First-principles data

CsErTe<sub>3</sub>Zn [Cmcm] by vdW-DF2 → volume 39.2 Å³/atom; vs experiment: volume 35.01 Å³/atom (153 K, diffraction)